Calculated properties

At the PBEsol level, CoPtAgAl (F-43m) (remark: doubtful) shows a net magnetization of 0.19 μB per atom.

At the PBEsol level, Sb substituting for Si (site 2 of 2) in GeSi3O8 (C2) (1 in 6) shows a cell parameter a of 7.340 Å, a length of lattice vector b of 6.939 Å, a cell parameter along the c axis of 7.352 Å and an average distance from the impurity site to the 4 nearest atoms of 1.976 Å.

At the MACE-MPA-0 (machine-learned potential) level, a neutral Ti vacancy in TiNbN2 (P-6m2) (36-atom cell, from the pure elements) shows a defect formation energy of 3.31 eV.

According to r²SCAN, trigonal Al$_6$As$_2$PSb$_3$ (P31m, no. 157) has a directional harmonic mean hole mass ⟨1/m$_h$*⟩⁻¹ of 0.273 m_e, a G$_H$ of 37.43 GPa, a Young's modulus (Voigt–Reuss–Hill average) of 94.19 GPa, a highest Γ-point phonon frequency of the simulation cell of 402.8 cm^-1 and an excess enthalpy over a mechanical mixture of P3m1 Al$_2$AsSb and P3m1 Al$_2$PSb of -0.990 meV atom⁻¹.

At the PBEsol level, a neutral Al vacancy in MgAl2S2Se2 (I41md) (28-atom cell) shows a mean radial shift ⟨Δr⟩ of the defect's first neighbours (negative if inward) of 0.105 Å and a largest displacement magnitude among host-lattice atoms of 0.308 Å.

According to r²SCAN, a (100)-oriented tetragonal ZrOSe surface (P4/nmm, no. 129) (5.5 Å thick layer) has an ionisation energy of 5.10 eV.

At the rSCAN level, a neutral La vacancy in tetragonal LaNi$_2$P$_2$ (I4/mmm, no. 139) (25-atom supercell) shows a density of states N(E) averaged over approximately E$_F$ ± 0.4 eV of 0.539 states/eV per atom.

At the PBEsol level, a 2D sheet of In$_3$GaSe$_4$ shows an average nearest-neighbor distance of 2.568 Å, a thickness between the outermost atoms of 5.328 Å, a cell parameter a of 3.928 Å, a length of lattice vector b of 6.814 Å, an average distance from In to its 4 nearest neighbors of 2.653 Å and an average distance from Ga to its 4 nearest neighbors of 2.523 Å.

According to PBE, rock-salt titanium(III) nitride (Fm$\bar{3}$m, no. 225) has an average volume per atom of 9.6 Å3/atom. Experimentally, it has a volume of 9.51 Å³/atom (diffraction).

According to LDA, a neutral interstitial H atom in rhombohedral Mg$_2$TiSnO$_6$ (R3, no. 146) (40-atom supercell) (remark: doubtful) has a net spin magnetic moment per cell of 0.000 Bohr magnetons and a maximum local spin moment of 0.000 Bohr magnetons.

At the r²SCAN level, monoclinic Zn$_3$Cd$_2$S$_4$Se (Cm, no. 8) shows an effective mass of electrons of 0.16 m_e.

According to PET-OMat-S (machine-learned potential), orthorhombic WMoGe$_2$Si$_2$ (Amm2, no. 38) has a G$_H$ of 137.5 GPa and a Young's modulus (Voigt–Reuss–Hill average) of 329.0 GPa.

At the PW91 level, YAg4In (F-43m) (remark: doubtful) shows a density of states N(E) averaged over approximately E$_F$ ± 0.4 eV of 0.140 states/eV per atom.

At the HSE06@PBE level, the (110) surface of ZnO (F-43m) (9.7 Å film) shows a calculated minimum direct band gap of 2.785 eV. Experimentally, bulk ZnO (zinc blende, F-43m) has a band gap of 3.27 eV.

According to r²SCAN, a (010)-oriented orthorhombic Ta$_3$CN$_2$ surface (Amm2, no. 38) (4.6 Å thick layer) has a work function of 4.37 eV.

At the PBEsol level, NiAuSn2 (P-3m1) shows a density of states N(E) averaged over approximately E$_F$ ± 0.2 eV of 0.480 states/eV per atom and a mean Fermi speed of 7.022 10⁵ m/s.

According to LDA, a (001)-oriented monoclinic Co$_2$Al$_5$ surface (C2/m, no. 12) (11.9 Å thick layer) has an average nearest-neighbor distance of 2.398 Å, a film thickness measured between the outermost atomic centers of 10.94 Å and a shortest interatomic distance of 2.379 Å.

At the LAK level, the (001) surface of galena (PbS) (Fm-3m) (11.8 Å film) shows an electron affinity of 2.58 eV. Experimentally, PbS (Fm-3m) has an electron affinity of 4.6 eV (300 K).

According to revPBE, a (11$\bar{2}$0)-oriented delafossite copper indium oxide surface (9.9 Å thick layer) has an electron affinity of 3.92 eV.

According to PBEsol, orthorhombic Mg$_3$Cu$_5$ (Amm2, no. 38) has an average volume per atom of 14.1 Å3/atom.

At the r²SCAN level, α-titanium (P6$_3$/mmc, no. 194) shows a density of states N(E) averaged over approximately E$_F$ ± 0.4 eV of 1.063 states/eV per atom.

According to r²SCAN, As at the Se position in tetragonal BaCu$_2$Se$_2$ (I4/mmm, no. 139) (1-in-10 replacement) has a cell parameter a of 4.059 Å, a cell parameter along the c axis of 13.09 Å, an average distance from the impurity site to the 4 nearest atoms of 2.409 Å and a relative change in volume per atom of 0.220 %.

At the PBEsol level, a (100)-oriented monoclinic W$_2$Mo$_3$ surface (C2/m, no. 12) (19.2 Å thick layer) shows a work function of 4.18 eV.

According to PW91, a (100)-oriented orthorhombic VSnO$_4$ surface (Cmmm, no. 65) (13.0 Å thick layer) has an electron affinity of 6.32 eV.

According to PBEsol, a film with its surfaces parallel to the (11$\bar{2}$0) planes of ZrWC$_2$ (roughly 9 angstroms thick, using the ordered phase's crystallographic axes) has a density of states N(E) averaged over approximately E$_F$ ± 0.2 eV of 0.538 states/eV per atom.

At the rVV10 level, trigonal Sc$_2$Ge$_4$InGaTe$_{10}$ (P3m1, no. 156) shows an average volume per atom of 29.8 Å3/atom.

According to RPBE, the (110) surface of zinc-blende FeN (F-43m) (4.4 Å film) (remark: doubtful) has a density of states N(E) averaged over approximately E$_F$ ± 0.2 eV of 0.788 states/eV per atom.

According to HSE06@PBE, a 2D sheet of orthorhombic Ge$_2$PBr (Pmn2$_1$, no. 31) (2-layer) has a calculated minimum direct band gap of 1.717 eV.

According to PBEsol, MgZnSnGeO6 (R3, no. 146) has a formation energy from the elements of -1.93 eV/atom.

At the PBEsol level, a neutral Ba vacancy in rhombohedral BaTiO3 (R3m) (35-atom cell) shows a net spin magnetic moment per cell of 1.967 Bohr magnetons and a maximum local spin moment of 0.152 Bohr magnetons.

At the PBEsol level, As substituting for S (next to 1 Ca and 3 Cd) in CdHgCa2S4 (P3m1) (1 in 16) shows a net spin magnetic moment per cell of 1 Bohr magnetons and a maximum local spin moment of 0.379 Bohr magnetons.

At the r²SCAN level, a (010)-oriented orthorhombic Hg$_2$ZnTe$_3$ surface (Imm2, no. 44) (13.8 Å thick layer) shows an ionisation energy of 5.17 eV.